formula	space group	system	functional	remark	result	measured
Ge2SSe	-	Al substituting for Ge (next to 2 S and 1 Se) in a sheet, 12.5% Al	LAK	doubtful: the moment doesn't fit the electron count, so bands are partly filled on this k-mesh	calculated widest DOS gap near the Fermi level EF 0.210 eV; calculated energy gap between occupied and unoccupied states 0.000 eV	-
FeSi-type OsSi	P213	neutral Os vacancy, 32-atom cell	DFT-LDA	-	calculated widest DOS gap near the Fermi level EF 0.385 eV; calculated energy gap between occupied and unoccupied states 0.000 eV	undoped OsSi (cubic, P213): band gap = 0.34 eV
Ge5Si2	P-1	neutral O interstitial, 28-atom cell	DFT-LDA	-	calculated widest DOS gap near the Fermi level EF 0.281 eV; calculated energy gap between occupied and unoccupied states 0.281 eV	-
InAlS3	#194	-	r²SCAN	-	calculated widest DOS gap near the Fermi level EF 1.815 eV; calculated energy gap between occupied and unoccupied states 1.815 eV	-
ScBi2FeO6	#146	-	PBEsol0	not the ground state	calculated widest DOS gap near the Fermi level EF 4.208 eV; calculated energy gap between occupied and unoccupied states 4.208 eV; largest on-site spin moment 3.976 μ_B	-
CdBe3SSe3	#160	neutral Se-on-S antisite defect, supercell size: 32 atoms	WC	-	calculated widest DOS gap near the Fermi level EF 2.664 eV; calculated energy gap between occupied and unoccupied states 2.664 eV	-
lithium niobite (LiNbO2)	-	substitutional F on the O site, substitution level 1/16	r2SCANh	doubtful	calculated widest DOS gap near the Fermi level EF 0.314 eV; net μ_spin per cell 0.500 μ_B; largest on-site spin moment 0.117 μ_B	-
NaCuO	#139	neutral Cu vacancy, supercell size: 36 atoms	PBEsol+U+D3	-	calculated widest DOS gap near the Fermi level EF 1.561 eV; calculated energy gap between occupied and unoccupied states 0.074 eV	-
WTeO6	R-3	Mo substituting for W, under +1% of biaxial strain in the (0001) plane (on the ordered crystal's own axes), 1 in 4	r2SCAN+rVV10	-	calculated widest DOS gap near the Fermi level EF 1.762 eV; calculated energy gap between occupied and unoccupied states 1.762 eV	-
VO2	Pnma	-	r²SCAN	-	calculated widest DOS gap near the Fermi level EF 1.394 eV; calculated energy gap between occupied and unoccupied states 0.025 eV	VO2 (monoclinic, P21/c): optical gap = 0.62 eV (semiconducting phase, just below the 340 K transition, optical measurements)
Al5PAs3Sb	Cm	neutral Li interstitial, 30-atom cell	PBE+D3(BJ)	-	calculated widest DOS gap near the Fermi level EF 0.592 eV; calculated energy gap between occupied and unoccupied states 0.000 eV	-
ZrSSe	#156	-	r2SCAN+D3(BJ)	-	calculated widest DOS gap near the Fermi level EF 0.575 eV; calculated energy gap between occupied and unoccupied states 0.575 eV	ZrSSe (alloy, P-3m1): band gap = 1.32 eV (optical absorption)
Al7As4Sb3	#160	substitutional Ga on the Al site (site 6 of 7), substitution level 1/21	HSE06@PBE	-	calculated widest DOS gap near the Fermi level EF 1.056 eV; calculated energy gap between occupied and unoccupied states 1.056 eV	Al7As4Sb3 (alloy, F-43m): band gap = 1.64 eV (film, photocurrent spectrum)
ordered Zr0.25Ti0.75O2	#21	substitutional Nb on the Ti site (site 2 of 2), substitution level 1/9	GGA-PBE	-	calculated widest DOS gap near the Fermi level EF 2.355 eV; calculated energy gap between occupied and unoccupied states 0.000 eV	-
Sb2Se3	-	neutral Sb vacancy (3-fold site) in a sheet, supercell size: 30 atoms	GGA-PBE	-	calculated widest DOS gap near the Fermi level EF 0.796 eV; calculated energy gap between occupied and unoccupied states 0.000 eV	-
MgZn3O4	Pmm2	under -1% of biaxial strain in the (001) plane	DFT-LDA	-	calculated widest DOS gap near the Fermi level EF 1.356 eV; calculated energy gap between occupied and unoccupied states 1.356 eV	Mg0.25Zn0.75O (alloy, wurtzite, P63mc): band gap = 3.8 eV (film, 300 K, optical absorption)